Within DFT-PBEsol, cubic dimagnesium stannide is found to have a mean atomic volume of 25.6 Å³ per atom. Experimentally, it has a volume of 25.73 Å³/atom (diffraction).
hexagonal AgLaF4 (P-6m2) was studied in PBE+rVV10L, where its theoretical direct band gap equals 2.524 eV.
Within PET-OMAD-S (machine-learned potential), wurtzite aluminium nitride (+1% strain applied along the [1-100] axis) is found to have an energy relative to the unstrained structure of 1.002 meV atom⁻¹ and a σ (uniaxial, tension positive) of 3.087 GPa.
monoclinic NbTi3O8 (C2/m) ((100) in-plane biaxial strain of +2.4%, no out-of-plane cell relaxation) was studied in GFN1-xTB (tight binding) (remark: doubtful: the average over energy may be far from the value at the Fermi level itself, and can even change the other way), where its DOS within ~0.4 eV of EF equals 0.413 states/eV per atom.
Within PBE+rVV10L, trigonal Cd5BeS3Se3 (P3m1) is found to have a reciprocal of the direction-averaged inverse hole effective mass of 0.306 mₑ.
KLaSn2O6 (P4/mmm) (+0.8% biaxial strain in the (001) plane) was studied in DFT-r2SCAN, where its mean atomic volume equals 13.6 Å³ per atom.
Within DFT-PBE, tetragonal ordered Hf0.5Zr0.5SiO4 (I-4m2) (remark: doubtful) is found to have a me* of 2.13 mₑ.
Within DFT-PBEsol, tetragonal Ba2Fe2OS2F2 (I4/mmm) (remark: doubtful: the average over energy may be far from the value at the Fermi level itself, and can even change the other way) is found to have a DOS within ~0.2 eV of EF of 0.452 states/eV per atom and a degree of spin polarisation around EF of -41.59 %.
Within MACE-MPA-0 (machine-learned potential), KScO2 (R-3m) (remark: without LO-TO splitting) is found to have a highest optical phonon frequency at Γ of 500 cm-1.
Mg2ZnO3 (P-3m1) (-2.4% biaxial strain in the (0001) plane) was studied in MACE-MPA-0 (machine-learned potential), where its energy relative to the unstrained structure equals 12.77 meV atom⁻¹ and its direction-averaged in-plane stress σip (positive for tension) equals -8.961 GPa.
tetragonal YScInN3 (I4mm) ((100)-plane biaxial strain: +2%) was studied in DFT-PBEsol, where its lowest optical phonon frequency at Γ (imaginary shown as negative) equals 54.48 cm-1.
Within DFT-PBEsol, HfVO4 (Pc) (on the lattice of HfWO4) is found to have an average nearest-neighbor distance of 1.919 Å and an average V-site bond length (7 nearest neighbors) of 2.088 Å.
Within DFT (LDA), cubic cadmium(II) selenide (F-43m) (constrained to the CdS lattice) is found to have a Voigt-Reuss-Hill Poisson ratio ν_VRH of 0.461. As measured, unstrained CdSe (P63mc) has a Poisson's ratio of 0.37.
hieratite (KSF) ((001)-plane biaxial strain: +2%) was studied in DFT-r2SCAN, where its mean atomic volume equals 14.7 Å³ per atom. As measured, unstrained K2SiF6 (Fm-3m) has a volume of 14.99 Å³/atom (diffraction).
hexagonal V2InC (P63/mmc) ((0001)-plane biaxial strain: +3%) was studied in DFT-r2SCAN, where its mean atomic volume equals 13.7 Å³ per atom.
rhombohedral YFe3 (R-3m) was studied in SevenNet-l3i5 (machine-learned potential), where its mean atomic volume equals 15.4 Å³ per atom.
Within rev-vdW-DF2, trigonal ordered ZrS1.5Se0.5 (P3m1) is found to have a mean atomic volume of 23.4 Å³ per atom.
hexagonal ScInO3 (P63/mmc) was studied in optB88-vdW, where its theoretical bandgap equals 2.09 eV.
hexagonal CuIn2GeO6 (P-6m2) ((0001)-plane biaxial strain: +1.2%) was studied in DFT-r2SCAN, where its theoretical bandgap equals 0.00 eV.
trigonal SnZn3O4 (P3m1) (under 2 GPa) was studied in DFT-PBEsol, where its volume change equals -1.729 %.
A free-standing 2D crystal of GST-124 was studied in rev-vdW-DF2 (remark: doubtful), where its valence band maximum below the vacuum level equals 5.29 eV.
monoclinic AuAg7InSn (Pm) was studied in LAK, where its mean atomic volume equals 21.0 Å³ per atom.
Within r2SCAN+rVV10, 1T-hafnium(IV) selenide (P-3m1) ((0001) in-plane biaxial strain of +1%, no out-of-plane cell relaxation) is found to have a me* of 0.53 mₑ.
Within WC, monoclinic Ag3Cu3In2 (Pm) is found to have a DOS within ~0.2 eV of EF of 0.293 states/eV per atom.